Simulation summary

PBE+D3 run on Zn2NCl in Pna21, (010) surface, 10.9 Å film finished: E_vac − E_CBM = 4.0 eV
r2SCAN+SOC run on Mo3W4 in I4/mmm, (001) surface plane, t_film = 11.0 Å finished: work function Φ = 4.1 eV
HSE06@PBE run on MoS6Se2W3 in Cm finished: computed VBM–CBM gap = 1.3 eV
DFT (r2SCAN) run on In7PAs6 in R3, neutral P-on-In antisite (site 2 of 3), 28-atom cell finished: computed gap between the highest occupied and lowest unoccupied levels = 0.099 eV
PBE+D3(BJ) run on OSn in Pmn21, O-site Cl, on 1 of 16 sublattice sites (remark: doubtful: the moment doesn't fit the electron count, so bands are partly filled on this k-mesh) finished: net μ_spin per cell = 0.556 μB, highest spin moment of any atom = 0.030 μB
PET-MAD-S 1.6 (machine-learned potential) run on rocksalt BrTl, (110) surface plane, t_film = 13.9 Å finished: surface energy = 0.2 J/m²
DFT (PBE) run on CuPt-type GaAs0.5Sb0.5, (11-20) surface plane, t_film = 4.2 Å finished: ⟨dNN⟩ = 2.493 angstrom, vertical distance between the film's topmost and bottommost nuclei = 2.928 angstrom, closest atom–atom distance = 2.436 angstrom
PET-OMat-S (machine-learned potential) run on ordered AlAs0.5Sb0.5 in Pmm2 finished: modulus of rigidity (Hill average) = 33.28 GPa, VRH Young's modulus = 83.40 GPa, Hill-averaged Poisson ratio = 0.253, calculated Vickers hardness (empirical relation) = 5.025 GPa, isotropic aggregate VP = 5.084 km s⁻¹, polycrystalline transverse sound velocity = 2.923 km s⁻¹
r2SCAN+rVV10 run on LaYNb2O8 in C2, Mo substituting for Nb (site 2 of 2), 1 in 4 (remark: doubtful: it includes the strain energy of another functional's geometry) finished: ΔE_sub = 3.4 eV
DFT (PBE) run on CoNiSi2 in Pmn21, (100) surface plane, t_film = 9.5 Å finished: density of states within about 0.2 eV of the Fermi energy = 0.435 states/eV per atom
optB88-vdW run on NbS4W in Pmma, freestanding sheet, 2 monolayers finished: work function Φ = 6.2 eV
PBE+D3(BJ) run on Br2NbSSe in C2/m, S-site As, on 1 of 6 sublattice sites finished: lattice parameter a = 6.574 angstrom, b = 11.65 angstrom, c-axis lattice parameter = 6.813 angstrom, average distance from the impurity site to its closest neighbour = 2.346 angstrom, change in average atomic volume = 0.422 %
DFT (PBEsol) run on NiO in R-3m, neutral O vacancy, simulation box of 28 atoms finished: computed largest energy gap near the Fermi level = 0.383 eV, computed gap between the highest occupied and lowest unoccupied levels = 0.383 eV; vs experimental value: undoped NiO (R-3m): band gap 4.0 eV (powder, O K-edge x-ray emission and absorption)
rev-vdW-DF2 run on ordered GeS0.5Se0.5 in P21/m finished: atomic volume = 22 Å^3/atom
DFT (PBE) run on GeSSnTe in R3m, (11-20) surface plane, t_film = 6.3 Å finished: surface energy = 0.3 J/m²
HSE06@PBE run on ordered Ga0.5Al0.5As in P3m1, (11-20) surface plane, t_film = 4.0 Å finished: VBM depth below vacuum = 6.0 eV